[DFT (r2SCAN)] rhabdophane-type NdPO4: shear modulus of elasticity = 54.5 GPa, Young's modulus E = 139 GPa, lateral contraction ratio ν = 0.28, crystal density = 4.26 g cm⁻³, hydrostatic bulk modulus = 105 GPa, Ranganathan–Ostoja-Starzewski anisotropy index = 0.35 [lab value: NdPO4 (P21/c): shear modulus = 63 GPa (polycrystal), bulk modulus = 127 GPa (polycrystal); NdPO4 (monazite, P21/c): Young's modulus = 157 GPa, density = 5.43 g/cm³ (natural mineral, calculated from cell)]
[DFT (r2SCAN)] Ti4Ru3Pd (space group Pmmm): shear modulus of elasticity = 76.8 GPa, Young's modulus E = 205 GPa, lateral contraction ratio ν = 0.34, crystal density = 8.49 g cm⁻³, hydrostatic bulk modulus = 210 GPa, Ranganathan–Ostoja-Starzewski anisotropy index = 0.32
[DFT (r2SCAN)] Y2Cu7Al (space group P-4m2): shear modulus of elasticity = 29.0 GPa, Young's modulus E = 79.8 GPa, lateral contraction ratio ν = 0.38, crystal density = 6.77 g cm⁻³, hydrostatic bulk modulus = 106 GPa, Ranganathan–Ostoja-Starzewski anisotropy index = 0.74
[DFT (r2SCAN)] Sc4Rh2CuAg (space group R-3m): shear modulus of elasticity = 37.4 GPa, Young's modulus E = 101 GPa, lateral contraction ratio ν = 0.36, crystal density = 6.62 g cm⁻³, hydrostatic bulk modulus = 119 GPa, Ranganathan–Ostoja-Starzewski anisotropy index = 0.06